DFT results

formula & space group & case & method & volume per atom [Å³ per atom] & experiment \\
\hline
lead hafnium zirconium oxide (Pb2HfZrO6) & P4/mmm & - & DFT-PBE & 14.5 & - \\
BST 50/50 & P4/mmm & - & DFT-PBE & 12.7 & - \\
ruthenium vanadium niobium oxide (RuV2NbO8) & C2/m & - & PET-OMat-S (machine-learned potential) & 10.9 & - \\
AuCu3-type ScIn3 & Pm-3m & - & DFT (LDA) & 21.3 & volume = 22.18 Å³/atom (diffraction) \\
BeCd4Se2Te3 & Cm & +2% uniaxial strain parallel to [001] & PET-OMAD-S+D3(BJ) (machine-learned potential) & 28.0 & - \\
CrAu4 & I4/m & -0.5% uniaxial strain along [100] & MACE-MPA-0 (machine-learned potential) & 17.6 & - \\
AgAl & Pm & +3% biaxial strain in the (001) plane & PET-OMAD-S (machine-learned potential) & 16.5 & unstrained AgAl (R-3m): volume = 17.18 Å³/atom (diffraction) \\
ordered Ga0.75Al0.25As & R3m & +1.5% uniaxial strain parallel to [1-100] & PET-OMat-S (machine-learned potential) & 23.9 & - \\
zinc selenite & Pbca & +2.25% uniaxial strain parallel to [100] & DFT-PBEsol & 13.6 & unstrained ZnSeO3 (Pbca): volume = 13.40 Å³/atom (diffraction) \\
AgCu4As3S4 & Pm & at a pressure of 2 GPa & DFT-PBE & 19.5 & - \\
GST-124 & R-3m & (10-10) biaxial strain, ε = +0.5% & DFT-PBEsol & 29.0 & - \\
Lu2AgTl & Fm-3m & - & rev-vdW-DF2 & 23.9 & - \\
KTaO3 & Pm-3m & - & DFT (LDA) & 12.4 & volume = 12.69 Å³/atom (298 K, diffraction) \\
beta-Si3N4 & P63/m & started as P63 & GFN1-xTB (tight binding) & 11.3 & volume = 10.39 Å³/atom (150 K, diffraction) \\
FeCoNi2 & Cm & +1% biaxial strain in the (001) plane & MACE-MPA-0 (machine-learned potential) & 11.3 & - \\
ordered CdS0.75Se0.25 & P3m1 & (0001) biaxial strain, ε = -0.5% & DFT-PBE & 26.9 & - \\